δ-TiN, ε_biax = +2% in the (110) plane / GFN1-xTB (tight binding) / volume: 9.4 Å³ per atom; vs observed: unstrained TiN (Fm-3m): volume = 9.49 Å³/atom (diffraction)
MnCa₃O₄ (space group Pm3̄m) / MACE-MPA-0 (machine-learned potential) / elastic Debye temperature: 631.7 K
ordered Mg₀.₈Cd₀.₂S (space group I4̄m2) / PBEsol / lattice constant a: 4.029 Å / lattice constant c: 28.29 Å / density: 2.675 g/cm³ / mean distance to the nearest neighbour: 2.453 Å
GaScYN₃ (space group P3m1) / r2SCAN / lowest optical phonon at the zone centre (negative if imaginary): 88.84 cm⁻¹ / mean electronic relative permittivity: 8.490 / long-wavelength refractive index (mean over directions): 2.914
Al2PBr, sheet / PBE+D3(BJ) / electron affinity: 4.18 eV
Ta₂LuLaO₈ (space group C2), ε_biax = +2% in the (001) plane / PET-OMat-S+D3(BJ) (machine-learned potential) / volume: 13.0 Å³ per atom
Y4O3S3 (space group P2/m) / PBEsol / volume: 18.1 Å³ per atom
cubic SrTiO3 (space group Pm-3m), +1.2% uniaxial strain along [111] / rigid-ion Morse (force field) / volume: 12.2 Å³ per atom; vs observed: unstrained SrTiO3 (Pm-3m): volume = 11.85 Å³/atom (diffraction)